DFT results

crystal; symmetry; functional; remark; result; experiment
Li2GeO3; Cmc21; DFT (LDA); -; atomic volume 10 Å³ per atom; volume 10.66 Å³/atom (diffraction)
Ca4U2O9; No. 165; DFT (r2SCAN); -; magnetic moment 0.0 μ_B/atom; -
La2NiPt; Amm2; DFT (r2SCAN); -; "mass per unit volume 9.13 g/cc; formation energy with respect to competing phases 7 meV/atom; atomisation energy per atom 5.31 eV per atom; density of states at the Fermi energy 0.76 per eV per atom"; -
Fe3Ge8Te8; No. 8; DFT (r2SCAN); -; magnitude of the spin polarisation P at the Fermi energy 11 %; -
BaSr2As2; No. 164; the RPA on formation and cohesion (on PBEsol's orbitals); from grey As; RPA formation energy -1.27 eV per atom; -
lithium pertechnetate; No. 15; hybrid DFT (HSE06); -; calculated E_g^dir 4.51 eV; -
NaLi3WO5; No. 2; DFT (r2SCAN); -; magnetic moment 0.0 μ_B/atom; -
KCu3Co4O12; No. 204; DFT (r2SCAN); -; calculated bandgap energy 0.0 eV; -